1. WO$_{2}$ (tungsten dioxide) (No. 14): revPBE (remark: doubtful: it includes the strain energy of another functional's geometry) formation energy per atom -1.40 eV per atom; vs lab value: formation enthalpy = -589.6 kJ/mol (298 K, Kubaschewski thermochemical tables)